Q: What does rev-vdW-DF2 give for monoclinic W2SeTe3 (Pm) (-1.5% uniaxial deformation along [010])?
A: The theoretical E_gap is 0.00 eV.

Q: What does EAM (force field) give for Bh CoPt?
A: The Hill shear modulus is 59.61 GPa, the Young's modulus E in the Hill approximation is 165.3 GPa, the elastic modulus C11 is 336.4 GPa, the elastic modulus C12 is 225.5 GPa, the elastic modulus C13 is 187.8 GPa and the elastic modulus C33 is 311.5 GPa.
When CoPt (phase not stated) is measured, the Young's modulus is 196.13 GPa (tempered after quenching, partly ordered).

Task: estimate the DFT-r2SCAN result for LiBaCl3 (Pm-3m).
Answer: volume 23.2 A^3/atom

Task: estimate the GFN1-xTB (tight binding) result for rhodium.
Answer: volume 14.2 A^3/atom
Measurements on Rh (Fm-3m) find a volume of 13.75 Å³/atom (diffraction).

Q: What does DFT-r2SCAN give for trigonal Zn2SSe (P3m1) (-1.5% uniaxial deformation along [11-20])?
A: The lattice parameter a is 3.907 angstrom, the c-axis lattice parameter is 25.66 angstrom, the calculated density is 4.785 g/cc, the average nearest-neighbor distance is 2.362 angstrom, the min. Zn–1NN distance is 2.326 angstrom and the first-shell Zn bond distance (max.) is 2.459 angstrom.

Q: What does Stillinger-Weber (force field) give for an atomically thin sheet of W2MoS6 (uniaxial strain of +2.4% in the sheet plane, transverse to the shortest primitive vector)?
A: The total energy per atom referenced to zero strain is 5.618 meV per atom and the 2D uniaxial stress σ (positive in tension) is 2.627 N/m.

Task: estimate the DFT-PBEsol result for monoclinic Hf4Zr4C3N5 (Cm) (+3.6% shear, axes [100] and [010]).
Answer: average nearest-neighbor distance 2.239 angstrom, min. C–1NN distance 2.232 angstrom and first-shell C bond distance (max.) 2.350 angstrom

Q: What does PBE0 give for CuAg2TeS3I (Cm)?
A: The theoretical E_gap is 2.15 eV.

Q: What does TPSS give for In3TeSeS (Cm) (at 4.5 GPa)?
A: The direction-averaged hole mass mh (harmonic mean) is 0.276 mₑ.

Task: estimate the DFT-PBEsol result for Hf2Si (I4/mcm).
Answer: calculated density 11.67 g/cc, average nearest-neighbor distance 2.711 angstrom, lattice parameter a 6.524 angstrom, c-axis lattice parameter 5.151 angstrom and average distance from the Hf site to its 15 nearest neighbors 3.152 angstrom
When it is measured, the density is 11.7 g/cm³ (C16, X-ray density) and a = 6.553, c = 5.186 Å (Al2Cu type).

Q: What does PBE+D3(BJ) give for monoclinic LuNbP2I2 (Pm) (ε_biax = +1.5% in the (100) plane) (remark: doubtful)?
A: The effective mass of electrons is 1.18 mₑ.

Q: What does DFT-r2SCAN give for rhombohedral GaBP2 (R3m) (under biaxial strain of -4.5% in the (0001) plane, other dimensions fixed)?
A: The total energy per atom referenced to zero strain is 60.33 meV per atom and the mean biaxial stress (tension positive) is -14.74 GPa.

Q: What does DFT-PBEsol give for Al2SnO5 (Cmcm) (+1.6% biaxial strain in the (001) plane) (remark: doubtful)?
A: The direction-averaged hole mass mh (harmonic mean) is 1.277 mₑ.

Task: estimate the DFT-PBEsol result for orthorhombic Fe2PtPdNi4 (Amm2) (-1.5% uniaxial deformation along [001]).
Answer: lattice parameter a 3.633 angstrom, b-axis length 7.261 angstrom, c-axis lattice parameter 7.186 angstrom, calculated density 11.35 g/cc, average nearest-neighbor distance 2.472 angstrom and min. Fe–1NN distance 2.451 angstrom

Q: What does DFT-PBEsol give for orthorhombic Cs2PdAs2 (Cmcm)?
A: The formation energy is -0.52 eV atom⁻¹.

Q: What does MACE-MPA-0 (machine-learned potential) give for orthorhombic PdAuBi4Sb4 (C222)?
A: The formation energy is -0.03 eV atom⁻¹.

Task: estimate the DFT-r2SCAN result for MgZnSi2O6 (Cm) (remark: doubtful).
Answer: direction-averaged hole mass mh (harmonic mean) 1.993 mₑ

Q: What does revPBE give for NbSF2 (P4/mmm)?
A: The elastic Debye temperature θD is 443.6 K.

Q: What does DFT-PBEsol give for cubic potassium hexachlorotungstate(IV) (Fm-3m)?
A: The calculated density is 3.498 g/cc, the average nearest-neighbor distance is 2.591 angstrom, the lattice parameter a is 9.660 angstrom and the average distance from the W site to its 6 nearest neighbors is 2.356 angstrom.
As measured, it has a = 9.88 Å (K2PtCl6 type).

Task: estimate the PBE+U result for trigonal Pb2MgS2Se (P3m1).
Answer: direction-averaged hole mass mh (harmonic mean) 0.223 mₑ

Task: estimate the DFT-r2SCAN result for orthorhombic Pt2NiGe2 (Amm2) (ε = +1% along [100], all other strain components zero).
Answer: electronic DOS in a window of about ±0.2 eV centered on the Fermi energy 0.417 states/eV per atom

Q: What does MACE-MPA-0 (machine-learned potential) give for monoclinic RuIr2Co (C2/m) (under biaxial strain of +1.6% in the (001) plane, other dimensions fixed)?
A: The total energy per atom referenced to zero strain is 15.74 meV per atom and the mean biaxial stress (tension positive) is 11.07 GPa.

Q: What does PBE0@PBE give for an atomically thin sheet of lead selenite?
A: The theoretical E_gap is 5.66 eV.

Task: estimate the GFN1-xTB (tight binding) result for tetragonal InGa2N3 (I-4m2) (+2% uniaxial deformation along [001]).
Answer: min. optical phonon freq. at Γ (imag. as negative) 89.45 cm^-1